[LDA] C54-TiSi2, +1% biaxial strain in the (010) plane: density of states within about 0.2 eV of the Fermi energy = 0.372 states/eV per atom, energy difference ΔE with respect to the unstrained lattice = 3.813 meV per atom, mean biaxial stress (tension positive) = 4.514 GPa
[HSE06] PbClBr (space group P4/nmm, No. 129): calculated band gap = 3.71 eV
[vdW-DF3-opt1] Al3PdRh2 (space group P4/mmm, No. 123) (remark: doubtful: it includes the strain energy of another functional's geometry): formation energy = -1.00 eV per atom
[PBEsol] Ti2GaN (space group R3m), on the lattice of Ti2AlN: ρ_0λ within the basal plane = 14.20 10⁻¹⁶ Ω m², c-axis resistivity–mean free path product = 21.67 10⁻¹⁶ Ω m²
[HSE06] Sc3LuO6 (space group P3m1): formation energy = -3.60 eV per atom
[PBEsol] In2RhPd (space group P4/mmm, No. 123): electron-phonon resistivity at 300 K = 15.0 μΩ-cm
[PBEsol] BiCsS2 (space group R3m, No. 160): hole effective mass (harmonic mean over directions) = 1.403 mₑ, Voigt–Reuss–Hill shear modulus = 20.81 GPa, Hill Young's modulus E_H = 53.24 GPa, C11 = 65.30 GPa, C12 = 25.93 GPa
[LDA+U] VBiO4 (space group C2/m, No. 12), on the lattice of InVO4: calculated band gap = 2.04 eV
[HSE03] SnCu (space group P6/mmm, No. 191): average volume per atom = 19.6 Å³/atom [observed: SnCu (P63/mmc): volume = 19.33 Å³/atom (diffraction)]
[PBEsol] MoLi3O3F3 (space group R3, No. 146), at 4.5 GPa: softest optical mode frequency at q = 0 (negative if unstable) = 172.4 cm^-1, average high-frequency dielectric constant = 3.105, mean long-wavelength refractive index = 1.762, extraordinary minus ordinary refractive index = -0.146
[optB88-vdW] Al2PtCo (space group Pmc21, No. 26): density of states within about 0.2 eV of the Fermi energy = 0.617 states/eV per atom
[HSE06] Al2STe2 (space group Imm2): calculated E_g (direct) = 3.437 eV, hole effective mass (harmonic mean over directions) = 0.591 mₑ, Voigt–Reuss–Hill shear modulus = 16.70 GPa, Hill Young's modulus E_H = 40.39 GPa, Poisson's ratio (Voigt–Reuss–Hill average) = 0.209, polycrystalline longitudinal sound velocity = 3.454 km s⁻¹